DFT results

Li2VSe2 (Fmm2) (-1% biaxial strain in the (001) plane) was studied in DFT-PBEsol, where its net magnetization equals 0.60 μB/atom. L12 AuCu3 (Pm-3m) was studied in PW91, where its mean atomic volume equals 13.5 Å³/atom. Measurements on AuCu3 (Pm-3m) find a volume of 13.08 Å³/atom (diffraction). monoclinic GeSi3 (P2/m, No. 10) (under biaxial strain of +0.8% in the (001) plane) was studied in PET-MAD-S 1.6 (machine-learned potential) (remark: without LO-TO splitting), where its maximum zone-center phonon frequency (no LO-TO splitting) equals 489 1/cm. In the lab, Si0.75Ge0.25 (diamond-type random alloy, Fd-3m) shows a highest zone-centre phonon of 502 cm⁻¹ (film, 300 K, Raman scattering). Within r2SCAN+rVV10, SnZnO2 (P4mm) (at 4.5 GPa) is found to have a volume change of -12.02 %. monoclinic Ta3VO10 (Pm, No. 6) was studied in PET-MAD-S 1.6 (machine-learned potential), where its mean atomic volume equals 13.4 Å³/atom. Within DFT-r2SCAN, orthorhombic Sr4FeWO8 (Cmmm, No. 65) is found to have a max. atomic spin moment ms of 3.730 μB. tetragonal SnGeSi6 (P-42m, No. 111) (+2.25% [110] uniaxial strain) was studied in GW (G₀W₀@PBE), where its calculated energy band gap equals 0.54 eV. monoclinic In2GaAlN4 (Cm, No. 8) (+2% [100] uniaxial strain) was studied in DFT-PBE, where its a-axis lattice constant equals 12.61 angstrom, its cell parameter along the b axis equals 3.348 angstrom, its lattice parameter c equals 5.871 angstrom, its density equals 5.832 g/cm3, its mean nearest-neighbor separation equals 1.995 angstrom and its smallest first-neighbour distance of gallium equals 1.935 angstrom. orthorhombic Co7Cu3 (Amm2, No. 38) (+2% [010] uniaxial strain) was studied in MEAM (force field), where its E_strain equals 2.853 meV atom⁻¹ and its σ_uniaxial (tensile > 0) equals 3.911 GPa. trigonal W4SSe7 (P3m1, No. 156) (under biaxial strain of +0.8% in the (0001) plane) was studied in GFN1-xTB (tight binding), where its mean atomic volume equals 18.8 Å³/atom. B2 CoAl (Pm-3m) (-2% biaxial strain in the (001) plane) was studied in PET-OMat-S (machine-learned potential), where its mean atomic volume equals 11.4 Å³/atom. tetragonal CuSnO2 (P4mm, No. 99) was studied in PBE+D3(BJ) (remark: doubtful), where its density equals 5.742 g/cm3 and its lattice parameter c equals 4.220 angstrom. hexagonal Lu5Co19B2C4 (P6/mmm, No. 191) was studied in DFT-PBE, where its max. atomic spin moment ms equals 1.570 μB. LaLuO3 (P21/m) (-1% biaxial strain in the (001) plane) was studied in DFT-PBEsol, where its mean atomic volume equals 13.9 Å³/atom. monoclinic GeSi2O6 (C2, No. 5) was studied in HSEsol, where its calculated energy band gap equals 6.41 eV. Within GW (G₀W₀@PBE), cubic KTaO3 is found to have a calculated energy band gap of 3.31 eV. Experiment gives KTaO3 (Pm-3m) a band gap of 3.4 eV. rhombohedral InAl3O6 (R3, No. 146) was studied in DFT-PBE, where its mean atomic volume equals 9.7 Å³/atom. Within HSE06@PBE, zinc-blende HfC (F-43m, No. 216) (+1.5% [001] uniaxial strain) is found to have a calculated energy band gap of 0.95 eV. Within PW91, hexagonal HfWN2 (P-6m2, No. 187) (under biaxial strain of +2.4% in the (0001) plane, other dimensions fixed) is found to have a mean density of states in a window of roughly ±0.2 eV centred on EF of 0.336 states/eV per atom and an average band velocity magnitude at EF of 2.642 10⁵ m/s. trigonal GaAlSb2 (P3m1, No. 156) was studied in DFT-r2SCAN, where its ΔHf equals -0.24 eV atom⁻¹. Within DFT-PBEsol, rhombohedral Ge5Si9 (R3m, No. 160) (+1.5% [0001] uniaxial strain) is found to have a calculated Eg^dir of 0.769 eV. Within PBE+D3(BJ), cubic Na (Im-3m, No. 229) is found to have a mean density of states in a window of roughly ±0.2 eV centred on EF of 0.440 states/eV per atom, an average band velocity magnitude at EF of 10.82 10⁵ m/s, a directionally averaged bare plasma frequency of 6.265 eV and a bulk resistivity × MFP, directional mean of 13.24 10⁻¹⁶ Ω m². Experiment gives it a plasma energy of 5.71 eV (bcc, optical). tetragonal ZrTa2Nb2N5 (I4/mmm, No. 139) was studied in PET-OMAD-S (machine-learned potential) (remark: without LO-TO splitting), where its maximum zone-center phonon frequency (no LO-TO splitting) equals 628 1/cm. cubic Sr2HfZrO6 (Fm-3m, No. 225) was studied in revTPSS, where its electron effective mass m* equals 0.48 m0. A 2D form of FeBr2 was studied in MS2, where its mean density of states in a window of roughly ±0.2 eV centred on EF equals 0.859 states/eV per atom, its near-EF spin polarization equals -100 % and its max. atomic spin moment ms equals 3.463 μB. Within MACE-MPA-0 (machine-learned potential), Ni4SnSi3 (R3) is found to have a compression modulus of 139 GPa. In2Ga3AlSb6 (Pmm2) was studied in PET-MAD-S 1.6 (machine-learned potential), where its shear modulus (VRH average) equals 25.23 GPa and its E_VRH equals 63.99 GPa. Within DFT-r2SCAN, monoclinic Ta5Nb (P2/m, No. 10) (under biaxial strain of +1.5% in the (001) plane) is found to have a mean atomic volume of 18.3 Å³/atom. orthorhombic Ga4N3As (Pmm2, No. 25) was studied in DFT-PBE, where its mean atomic volume equals 14.2 Å³/atom. Within DFT-PBE, tetragonal Mn3Co3GaGe (P4mm, No. 99) (+2% [001] uniaxial strain) is found to have a mean density of states in a window of roughly ±0.2 eV centred on EF of 0.864 states/eV per atom, a near-EF spin polarization of 3.22 % and a max. atomic spin moment ms of 2.157 μB. Sn2CSi5 (Cmm2) was studied in DFT-PBE, where its mean atomic volume equals 20.8 Å³/atom. triclinic CdSnSiGeO7 (P1, No. 1) was studied in SevenNet-0+D3(BJ) (machine-learned potential), where its mean atomic volume equals 12.7 Å³/atom.